DFT results

Cd7 Te8 Zn1 in P3m1 was studied in Stillinger-Weber (force field) (remark: without LO-TO splitting), where its top zone-centre optical mode equals 259 cm⁻¹.
Cd1 Ge1 In2 O6 in P6̄m2 was studied in r2SCAN, where its near-Fermi-level density of states (DOS, window half-width ≈ 0.2 eV) equals 0.073 states/eV per atom.
Within SevenNet-l3i5 (machine-learned potential), O4 Si1 Sn1 in Cmmm ((010)-plane biaxial strain: +0.5%) is found to have a mean atomic volume of 10.2 Å^3/atom.
Be1 Pb1 S1 Te1 in R3m was studied in PET-OMAD-S (machine-learned potential) (remark: without LO-TO splitting), where its top zone-centre optical mode equals 584 cm⁻¹.
Within PET-MAD-S 1.6+D3(BJ) (machine-learned potential), Cd2Zn3S4Se in R3m is found to have a formation energy of -0.91 eV atom⁻¹.
Within PBE+U, Gd1 Na1 Te2 in Fd3̄m is found to have a magnetization M of 1.75 μB/atom.
Within SCAN, Ge1 Pt1 Si1 Ti1 in Pmn2₁ is found to have a mean atomic volume of 15.6 Å^3/atom.
Within LDA, Br3 Cr1 In1 in P2₁/c is found to have a highest spin magnetic moment among all atomic sites of 4.012 μ_B.
Within PBE, Nb4 Ru8 Ta1 Ti3 in P4mm (under 16 GPa) is found to have a mean atomic volume of 14.5 Å^3/atom.
Al1 As4 In3 in R3m ((0001)-plane biaxial strain: -1.5%) was studied in PBE, where its calculated bandgap energy equals 0.00 eV.
Within PBEsol, Ge4 S1 Se4 Sn1 in C2/m is found to have a formation energy of -0.28 eV atom⁻¹.
Within r2SCAN, Al1 N3 Ti2 in P3̄m1 (under 8 GPa) is found to have a cell length a of 2.923 angstrom, a lattice parameter c of 7.221 angstrom, a ρ of 5.120 g cm⁻³, an average distance from each atom to its closest neighbor of 2.038 angstrom and a mean distance d_avg of the 6 nearest atoms from the Ti site of 2.100 angstrom.
Experiment gives unstrained CrB (orthorhombic, Bf type, Cmcm) a band gap of 0 eV (metallic, no gap). Within r2SCAN, tetragonal CrB in I41/amd (+2.25% shear strain between [110] and [001]) is found to have a calculated bandgap energy of 0.00 eV.
Se3 Y2 in Pnma ((001)-plane biaxial strain: +2%) was studied in HSE06@PBE, where its calculated bandgap energy equals 1.22 eV.
Ba6 O2 Sn1 Zr1 in P4/mmm was studied in LDA, where its near-Fermi-level density of states (DOS, window half-width ≈ 0.2 eV) equals 1.149 states/eV per atom.
Fe1 Ni1 O2 in P4/mmm was studied in PBEsol, where its near-Fermi-level density of states (DOS, window half-width ≈ 0.2 eV) equals 0.890 states/eV per atom, its mean magnitude of the group velocity on the Fermi surface equals 2.059 10⁵ m/s, its DOS spin polarization near EF equals -57.35 % and its highest spin magnetic moment among all atomic sites equals 3.544 μ_B.
HfZr2N3 in P-3m1 was studied in PET-MAD-S 1.6 (machine-learned potential), where its formation energy equals -1.96 eV atom⁻¹.
C4 Sn3 Zr1 in Pm (under 3 GPa) was studied in PBE, where its mean atomic volume equals 15.8 Å^3/atom.
Within SevenNet-0 (machine-learned potential), ZrNbCl6 in Fm-3m is found to have an isotropic shear modulus μ (Hill approximation) of 17.35 GPa, an aggregate Young's modulus Y (VRH) of 44.50 GPa, a C11 of 89.74 GPa, a C12 of 6.35 GPa, a C44 of 8.73 GPa and a νH of 0.283.
Na2 Nb1 O6 Ta1 in Fm3̄m was studied in PBE (remark: doubtful), where its hole eff. mass (directional harmonic avg.) equals 1.637 m₀.
Within PET-MAD-S 1.6 (machine-learned potential), C2 Mo1 Ta1 in C2/m is found to have a mean atomic volume of 10.8 Å^3/atom.
Experiment gives HfSe2 (P-3m1) a smallest direct gap of 2.02 eV (1T, reflectivity). CdI2-type HfSe₂ was studied in GW (G0W0@PBE), where its calculated minimum vertical band gap equals 2.163 eV.
Al1 Ga2 In1 O6 in Cm (ε_[100] = +3.6%, uniaxial) was studied in r²SCAN0, where its calculated minimum vertical band gap equals 5.008 eV.
Within LDA, Cd1 Se1 Te1 Zn1 in Pmm2 is found to have a lowest ω_opt(Γ) (< 0 if imaginary) of 46.63 cm⁻¹.
Within PET-MAD-S 1.6 (machine-learned potential), TaNb3N4 in P-6m2 is found to have a formation energy of -1.32 eV atom⁻¹.
Within GFN1-xTB (tight binding), Ge1 N4 Si2 in Imma (ε_[100] = +2.4%, uniaxial) is found to have a mean atomic volume of 9.6 Å^3/atom.
Co1 Cu2 Ni1 in P4mm was studied in EAM (force field), where its B0 equals 137 GPa.
Within mBJ, Al1 Ga2 In1 Sb4 in Cm (under 1.5 GPa) is found to have a calculated minimum vertical band gap of 0.726 eV.
Within PBEsol, NbC in Fm-3m (on the lattice of ZrC) is found to have a N(EF) of 0.436 states/eV per atom and a mean magnitude of the group velocity on the Fermi surface of 7.163 10⁵ m/s.
Within PBEsol, In1 Li1 O2 in I4₁/amd (ε_[001] = -1%, uniaxial) is found to have a lowest ω_opt(Γ) (< 0 if imaginary) of 132.7 cm⁻¹.
Within PBE+D3(BJ), Cu1 In1 Sn1 in I4/mmm (lattice parameters set to AgCuSn values) is found to have a near-Fermi-level density of states (DOS, window half-width ≈ 0.2 eV) of 0.332 states/eV per atom.
N4 Ti7 Zr1 in Amm2 (ε_[001] = -2%, uniaxial) was studied in RPBE, where its mean atomic volume equals 13.1 Å^3/atom.